When monoclinic BiLaRb₂S₄ (P2/m, monoclinic) (pressure: 4 GPa) is calculated with HSE06, the theoretical band gap is 2.7 eV. When trigonal Zn₂MgSe₂Te (P3m1, trigonal) is calculated with HSE06, the theoretical band gap is 1.5 eV. We ran r²SCANh on hexagonal InFrTe₂ (P6₃/mmc, hexagonal) (constrained to the FrLuTe₂ lattice) and found that its theoretical band gap is 1.2 eV. In the lab, unstrained MgTa2O6 (P42/mnm) shows a band gap of 4.28 eV (absorption edge in optical transmission). We ran r2SCAN on trirutile-type magnesium tantalate (-3% isotropic strain within the (001) plane) and found that its theoretical band gap is 3.6 eV. We ran HSE06 on Sc2NS (R-3m) and found that its theoretical band gap is 0.0 eV. We ran HSE06 on Ag2SiTeO6 (R3) and found that its theoretical band gap is 2.4 eV. When triclinic Ta₂La₄Na₂S₁₁O (P1, triclinic) (pressure: 6 GPa) is calculated with optB86b-vdW, the theoretical band gap is 1.2 eV. We ran HSEsol on orthorhombic Al₃Cu₂PdZr₂Sc (Amm2, orthorhombic) and found that its theoretical band gap is 0.0 eV. We ran TPSSh on tetragonal TiHfGe₂O₈ (I4̄, tetragonal) (pressure: 4 GPa) and found that its theoretical band gap is 3.8 eV. When trigonal SnTi₂Sr₃O₉ (P3̄m1, trigonal) (uniaxial [112̄0] strain of -3.6%) is calculated with HSE06, the theoretical band gap is 4.1 eV. Measurements on TeO2 (amorphous) find an optical gap of 3.79 eV (bulk glass). When orthorhombic TeO₂ (tellurium dioxide) (Fdd2, orthorhombic) is calculated with PBEsol+D3(BJ), the theoretical band gap is 3.4 eV. When cubic MgS₂ (Pa3̄, cubic) (-1% isotropic strain within the (001) plane) is calculated with HSE06, the theoretical band gap is 3.6 eV. Measurements on CsBr (CsCl type, Pm-3m) find a band gap of 7.3 eV (mostly low-temperature values). When hexagonal CsBr (cesium bromide) (P6₃/mmc, hexagonal) (initial symmetry P63/mmc) is calculated with DD-r²SCANH, the theoretical band gap is 7.0 eV. We ran r²SCAN0+SOC on tetragonal Zn₄SSe₂Te (I4̄2m, tetragonal) (uniaxial [001] strain of -1%) and found that its theoretical band gap is 3.2 eV. When trigonal ordered Hg₀.₂₅Zn₀.₇₅Se (P3m1, trigonal) (constrained to the HgZn₃S₄ lattice) is calculated with r2SCAN, the theoretical band gap is 1.1 eV. When trigonal Eu₂O₂Se (P3̄m1, trigonal) is calculated with HSE06 (remark: doubtful), the theoretical band gap is 1.0 eV.